LiCo2P3O10 (P21/m): theory against experiment

### Volume
| source | value | notes |
|---|---|---|
| r²SCAN+U | 10.87 Å³/atom | calculated |
| experiment | 11.24 Å³/atom | 298 K, diffraction |